Computed values

crystal, space group, case, functional, result, measured
Si6CSn3Ge2, C2, -, DFT-r2SCAN, crystal density 4.358 g/cc; average nearest-neighbor distance ⟨d_NN⟩ 2.268 Å; cell length a 12.51 Å; b lattice parameter 5.548 Å; c-axis length 7.919 Å; cell angle beta (conventional cell) 109.0 deg, -
BeSe₂Zn, I4̄2d, -, DFT-r2SCAN, crystal density 4.875 g/cc; average nearest-neighbor distance ⟨d_NN⟩ 2.297 Å; cell length a 5.434 Å; c-axis length 10.72 Å; minimum Zn–neighbor distance d_min 2.445 Å, -
AgCuSnTe₄Zn, I4̄, -, DFT-r2SCAN, crystal density 5.920 g/cc; average nearest-neighbor distance ⟨d_NN⟩ 2.636 Å; cell length a 6.235 Å; c-axis length 12.49 Å; mean Sn-site bond distance (CN = 4) 2.812 Å, -
CaMoS₄, I4₁/a, -, DFT-PBEsol, crystal density 3.164 g/cc; average nearest-neighbor distance ⟨d_NN⟩ 2.311 Å; cell length a 6.110 Å; c-axis length 14.86 Å; mean radius of the first coordination shell around the sulfur site 2.191 Å, -
Ag₃Te₄V, P4̄3m, +1% biaxial strain in the (110) plane, DFT-HSE06, crystal density 5.304 g/cc; average nearest-neighbor distance ⟨d_NN⟩ 2.638 Å; min. Ag–1NN distance 2.746 Å; maximum distance from Ag to its first-shell neighbors 2.755 Å; out-of-plane strain ε_⊥ for the (110) orientation -0.890 %, -
scheelite O₄SrW, I4₁/a, -, DFT-r2SCAN, crystal density 6.330 g/cc; average nearest-neighbor distance ⟨d_NN⟩ 1.918 Å; cell length a 5.431 Å; c-axis length 11.93 Å; mean Sr-site bond distance (CN = 8) 2.597 Å, "density 6.35 g/cm³ (scheelite, calculated from X-ray cell), a = 5.416, c = 11.95 Å (scheelite)"
HgIn₂Se₄, P4̄2m, -, DFT-HSE06, crystal density 5.989 g/cc; average nearest-neighbor distance ⟨d_NN⟩ 2.619 Å; cell length a 5.840 Å; c-axis length 6.065 Å; mean In-site bond distance (CN = 4) 2.609 Å, "HgIn2Se4 (defect chalcopyrite, I-4): density 6.3 g/cm³"
Al₅LaY₄, P4/mmm, -, DFT-r2SCAN, crystal density 4.314 g/cc; average nearest-neighbor distance ⟨d_NN⟩ 3.136 Å; cell length a 3.646 Å; c-axis length 18.23 Å; mean La-site bond distance (CN = 8) 3.301 Å, -
O₆SrTa₂, C2/m, -, DFT-r2SCAN, crystal density 6.849 g/cc; average nearest-neighbor distance ⟨d_NN⟩ 1.946 Å; cell length a 9.982 Å; b lattice parameter 3.864 Å; c-axis length 7.558 Å; cell angle beta (conventional cell) 114.9 deg, -
Mo₂Si₆V, C222, -, DFT-r2SCAN, crystal density 5.817 g/cc; average nearest-neighbor distance ⟨d_NN⟩ 2.499 Å; cell length a 4.579 Å; b lattice parameter 7.954 Å; c-axis length 6.449 Å; mean Mo-site bond distance (CN = 10) 2.609 Å, -
Au₂MnSe₄Zr, Fmm2, -, DFT-PBEsol, crystal density 7.026 g/cc; average nearest-neighbor distance ⟨d_NN⟩ 2.509 Å; cell length a 8.409 Å; b lattice parameter 8.426 Å; c-axis length 11.42 Å; mean Au-site bond distance (CN = 4) 2.573 Å, -
BeLiNaS₂, Ima2, -, DFT-r2SCAN, crystal density 2.051 g/cc; average nearest-neighbor distance ⟨d_NN⟩ 2.329 Å; cell length a 5.418 Å; b lattice parameter 10.54 Å; c-axis length 5.846 Å; average distance from Na to its 10 nearest neighbors 2.938 Å, -
Cu₂Mg₃NiY₆, Cmmm, -, DFT-r2SCAN, crystal density 4.544 g/cc; average nearest-neighbor distance ⟨d_NN⟩ 3.046 Å; cell length a 4.920 Å; b lattice parameter 14.75 Å; c-axis length 7.979 Å; average distance from Cu to its 8 nearest neighbors 2.971 Å, -
AgCd₂Sn, F4̄3m, -, DFT-PBEsol, crystal density 8.712 g/cc; average nearest-neighbor distance ⟨d_NN⟩ 3.035 Å; cell length a 7.008 Å; mean Cd-site bond distance (CN = 8) 3.035 Å, -
Li₆O₆Te, R3̄, -, DFT-r2SCAN, crystal density 3.859 g/cc; average nearest-neighbor distance ⟨d_NN⟩ 1.925 Å; cell length a 8.837 Å; c-axis length 5.063 Å; mean Li-site bond distance (CN = 2) 1.938 Å, "a = 7.922, c = 6.956 Å (diffraction)"
H₂NNa, Pmmn, -, DFT-r2SCAN, crystal density 1.719 g/cc; average nearest-neighbor distance ⟨d_NN⟩ 1.367 Å; cell length a 3.339 Å; b lattice parameter 3.929 Å; c-axis length 5.745 Å; mean Na-site bond distance (CN = 9) 2.519 Å, "H2NNa (orthorhombic, Fddd): density 1.39 g/cm³"